First-principles data

CrFeO3 in R3c, No. 161; r2SCAN+U; calculated least direct gap: 2.21 eV; vs measured: CrFeO3 (alloy, R-3c): band gap 1.67 eV (diffuse reflectance at room temperature)
27H-SiC in P3m1; hybrid DFT (HSE06); calculated least direct gap: 3.76 eV; vs measured: SiC (3C, F-43m): smallest direct gap 5.8 eV (X5v-X1c critical point transition, assigned with band calculation, reflectivity)
La3Bi5O12 in I-43m; hybrid DFT (HSE06); calculated least direct gap: 3.91 eV
B2 strontium oxide; hybrid DFT (HSE06); calculated least direct gap: 4.38 eV; vs measured: SrO (NaCl structure, Fm-3m): smallest direct gap 5.79 eV (2 K, at X)
Ti3Te2O12 in P321, No. 150; hybrid DFT (HSE06); calculated least direct gap: 3.68 eV; calculated band gap with spin-orbit coupling: 3.67 eV
Sn3TiO8 in Cmmm, No. 65; hybrid DFT (HSE06); calculated least direct gap: 3.91 eV; calculated band gap with spin-orbit coupling: 3.71 eV
β-GeSe2 in P21/c; hybrid DFT (HSE06); calculated least direct gap: 2.44 eV; calculated band gap with spin-orbit coupling: 2.38 eV; vs measured: band gap 2.5 eV (crystalline), band gap 2.74 eV (at an unstated temperature)
Al4B6O15 in R3; hybrid DFT (HSE06); calculated least direct gap: 8.01 eV
Ba3Si4Te in Pnma; hybrid DFT (HSE06); calculated least direct gap: 2.06 eV; calculated band gap with spin-orbit coupling: 1.93 eV
ordered Rb0.5Na0.5HoO2 in P-6m2, No. 187; hybrid DFT (HSE06) (remark: 4f levels left out); calculated least direct gap: 5.42 eV; calculated band gap with spin-orbit coupling: 5.37 eV
WAlYO5 in Pbam, No. 55; DFT (r2SCAN); calculated least direct gap: 0.48 eV
rock-salt CdS in Fm-3m; r2SCANh; calculated least direct gap: 2.99 eV; density: 5.94 g/cm³; energy above competing phases: 88 meV/atom; vs measured: CdS (wurtzite, P63mc): band gap 2.42 eV (at Γ), density 4.84 g/cm³